According to DFT-PBEsol, tetragonal Au₈Al (I4/mmm) has an incompressibility of 170 GPa.

At the MACE-MPA-0 (machine-learned potential) level, monoclinic Cr₃FeCo₈ (Cm) shows an incompressibility of 220 GPa.

According to HSE06+D3(BJ), gamma′-gallium selenide (R3̄m) has an incompressibility of 37 GPa. In the lab, GaSe (P-6m2) shows a bulk modulus of 34 GPa (give or take 2, by compression).

At the MACE-MPA-0 (machine-learned potential) level, ZnCdSe4 (P21/c) shows an incompressibility of 53 GPa.

According to DFT-PBEsol, SrCuGa2Al (I-4m2) has an incompressibility of 68 GPa.

According to PET-OMat-S (machine-learned potential), triclinic Ga₄Al₂PSb₃As₂ (P1) has an incompressibility of 53 GPa.

According to PET-OMat-S (machine-learned potential), rhombohedral In₅Al₂N₃As₄ (R3m) has an incompressibility of 71 GPa.

At the DFT (LDA) level, orthorhombic Ca₂Ir₂Ni (Immm) shows an incompressibility of 121 GPa.

At the DFT-PBEsol level, NaFeO6I (P312) shows an incompressibility of 61 GPa.

At the MACE-MPA-0 (machine-learned potential) level, tetragonal Ta₄Ag₇PdCu₄ (I4mm) shows an incompressibility of 123 GPa.

According to SevenNet-l3i5 (machine-learned potential), tetragonal RuPt₅ (P4/mmm) has an incompressibility of 243 GPa.

At the DFT-PBEsol level, Fe2Pd6Ag (C2/m) shows an incompressibility of 184 GPa.

According to DFT-PBEsol, tetragonal Cs₂IrCl₄Br₂ (I4/mmm) has an incompressibility of 12 GPa.

According to PET-OMat-S (machine-learned potential), orthorhombic CrIr₂ (Cmcm) has an incompressibility of 328 GPa.

According to DFT-HSE06, Yb4H4BrCl3 (I4mm) has an incompressibility of 18 GPa.

According to PET-MAD-S 1.6 (machine-learned potential), Au5BiS4 (P-1) has an incompressibility of 45 GPa.